DFT results

HSE06 run on Mg₅ZnS₄Te₂ (#156) finished: theoretical min. direct gap = 1.731 eV
TASK run on Al₂BAs₃ (#44), [001], [100] shear strain component = +1.5% finished: theoretical min. direct gap = 1.794 eV
HSE06 run on GaIn₄AsSb₄ (#8) finished: theoretical min. direct gap = 0.258 eV
PBEsol run on Mg₃Hg₂Se₅ (#119) finished: theoretical min. direct gap = 0.563 eV
r²SCAN run on ZnIn4P4Se (R3m), +2.4% biaxial strain in the (0001) plane, other dimensions held finished: theoretical min. direct gap = 0.792 eV
HSE06+D3(BJ) run on C₁₀H₄I₂N₄S₄ (#14) finished: theoretical min. direct gap = 1.599 eV
HSE06 run on PbCd₄Se₅ (#44), uniaxial [001] strain of -1.5% finished: theoretical min. direct gap = 2.205 eV, strain energy = 0.445 meV/atom, uniaxial stress σ (positive in tension) = -0.267 GPa
GW (G0W0@HSE06) run on Cd₂Zn₄S₅Te (#143), -4.5% biaxial (0001) strain at constant perpendicular cell length finished: theoretical min. direct gap = 3.221 eV
HSE06 run on layered perovskite Ca₃Ti₂O₇, +0.75% (001) biaxial strain finished: theoretical min. direct gap = 4.007 eV [experiment: unstrained Ca3Ti2O7 (Cmc21): band gap = 3.94 eV (single crystal, 300 K, optical absorption)]
HSE06+D3 run on Li₂TeCl₆ (#162), uniaxial [11̄00] strain of +3% finished: theoretical min. direct gap = 3.523 eV, strain energy = 2.159 meV/atom, uniaxial stress σ (positive in tension) = 1.005 GPa
HSE06+D3 run on CHBr₃ (#173), at p = 8 GPa finished: theoretical min. direct gap = 4.573 eV
GW (G0W0@r2SCAN) run on Sc₂Ge₂O₅ (#164) finished: theoretical min. direct gap = 1.591 eV, median of the optical transition energies = 5.849 eV
B1WC run on ZrSiO₄ (#141) finished: theoretical min. direct gap = 6.577 eV
GW (G0W0@r2SCAN) run on Ba₂HgAs₂ (#36), -2.4% biaxial (001) strain at constant perpendicular cell length finished: theoretical min. direct gap = 0.602 eV
LDA run on Cs2Ba2STe2 (C2/m) finished: theoretical min. direct gap = 1.783 eV
HSE06 run on Rb₄ZrTiAs₄ (#23), at the lattice parameters of Rb₄ZrTiSb₄ finished: theoretical min. direct gap = 1.163 eV, G_VRH = 5.14 GPa, E_VRH = 11.04 GPa, ν (Hill average) = 0.073, longitudinal acoustic velocity (polycrystalline average) = 1.915 km/s, S-wave velocity of the polycrystalline material = 1.299 km/s
HSE06 run on In₂Al₄PSb₅ (#8) finished: theoretical min. direct gap = 1.002 eV
GW (G0W0@r2SCAN) run on BeCdSiO₄ (#82) finished: theoretical min. direct gap = 6.084 eV
r2SCAN+SOC run on Fr₄AgBr₃ (#65) finished: theoretical min. direct gap = 2.419 eV
HSE12s run on C6H9N3S2 (P21) finished: theoretical min. direct gap = 2.555 eV, hole effective mass (harmonic mean over directions) = 1.971 m_e
SCAN run on KTlZn₂P₂ (#164) finished: theoretical min. direct gap = 1.477 eV
optB86b-vdW run on Sr₂CaBi₂ (#36), +3% biaxial (001) strain at constant perpendicular cell length (remark: doubtful: the gap is so narrow that the bands may be crossed or inverted) finished: theoretical min. direct gap = 0.085 eV
HSE06 run on Ba₂GeSe₄ (#11) finished: theoretical min. direct gap = 2.450 eV
r2SCAN+SOC run on CsBiSSe (R3m), +0.8% biaxial strain in the (0001) plane finished: theoretical min. direct gap = 1.314 eV
evGW@r2SCAN run on W₃S₂Se₂Te₂ (#156), at p = 0.5 GPa (remark: doubtful: the step to a band edge, which was taken from another method's bands, may not hold here) finished: theoretical min. direct gap = 2.161 eV
AM05 run on MgZnAsH (#166) finished: theoretical min. direct gap = 1.669 eV
HSE06 run on Mg₂AgF₅ (#63), +2% (001) biaxial strain finished: theoretical min. direct gap = 4.331 eV, strain energy = 3.968 meV/atom, average in-plane stress (σxx + σyy)/2 (tensile > 0) = 2.463 GPa
RS-DDH run on CsAlTe₂ (#15) finished: theoretical min. direct gap = 3.672 eV
r2SCAN+D3(BJ)-ATM run on C6H3F3 (C2/c) finished: theoretical min. direct gap = 4.854 eV
LAK run on Cs2ScI5 (P4/mmm), -0.75% uniaxial strain along [001] finished: theoretical min. direct gap = 2.289 eV
r²SCAN run on PbZrO₃ (#38), uniaxially strained by +1.5% along [001], zero transverse strain finished: theoretical min. direct gap = 3.406 eV
HSE06 run on scheelite-type PbWO₄ finished: theoretical min. direct gap = 4.638 eV [experiment: optical gap = 3.8 eV (Urbach fit of room-temperature absorption edge)]